Computed values

crystal; symmetry; functional; remark; result; experimental value
monoclinic Pb₂MoO₅; C2/m, No. 12; DFT-HSE06; -; "calculated minimum direct band gap 4.07 eV; calculated SOC-corrected band gap 3.71 eV; calculated lowest direct energy gap with spin–orbit effects 4.00 eV"; band gap = 4.25 eV (single crystal, optical absorption edge)
orthorhombic Ag₂ZnBr₂Cl₂; Pmn2₁, No. 31; DFT-HSE06; -; "calculated minimum direct band gap 3.57 eV; calculated SOC-corrected band gap 3.54 eV"; -
cubic CoCr₂Se₄; Fd3̄m, No. 227; DFT-HSE06; -; calculated minimum direct band gap 1.63 eV; -
monoclinic C₈H₆O₅Zn; C2/c, No. 15; DFT-HSE06; -; "calculated minimum direct band gap 4.06 eV; calculated SOC-corrected band gap 4.05 eV"; -
cubic Sr₂HoReO₆; Fm3̄m, No. 225; DFT-HSE06; 4f levels left out; calculated minimum direct band gap 1.30 eV; -
CdSbP; C2; r2SCAN+rVV10; -; "calculated minimum direct band gap 1.08 eV; calculated SOC-corrected band gap 0.46 eV"; -
Mn2Nb2O7; C2/m; DFT-HSE06; -; calculated minimum direct band gap 3.71 eV; -
cubic Eu₃SbBr₃; Pm3̄m, No. 221; DFT-HSE06; -; calculated minimum direct band gap 0.90 eV; -
BaZn2O3; Immm; DFT-HSE06; -; "calculated minimum direct band gap 3.71 eV; calculated SOC-corrected band gap 3.16 eV"; -
monoclinic Ac₅O₄(SeO₃)₂Cl₃; C2/m, No. 12; DFT-r2SCAN; -; "calculated minimum direct band gap 4.08 eV; calculated SOC-corrected band gap 4.02 eV"; -
monoclinic C₁₃H₁₄ClN₃O₂; P2₁, No. 4; DFT-HSE06; -; "calculated minimum direct band gap 4.46 eV; calculated SOC-corrected band gap 4.42 eV"; -
isokite (CaMg(PO₄)F); -; DFT-HSE06; -; "calculated minimum direct band gap 7.69 eV; calculated SOC-corrected band gap 7.69 eV"; -
monoclinic ZnRhF₅; C2/c, No. 15; DFT-r2SCAN; -; calculated minimum direct band gap 1.37 eV; -
FrZnH3; P21/c; DFT-HSE06; -; "calculated minimum direct band gap 4.72 eV; calculated SOC-corrected band gap 4.72 eV; calculated lowest direct energy gap with spin–orbit effects 4.72 eV"; -
monoclinic CsInPu₂Cl₈; P2/m, No. 10; DFT-HSE06; -; calculated minimum direct band gap 3.44 eV; -
monoclinic K₂PbUTe₄; P2/m, No. 10; DFT-HSE06; -; calculated minimum direct band gap 1.60 eV; -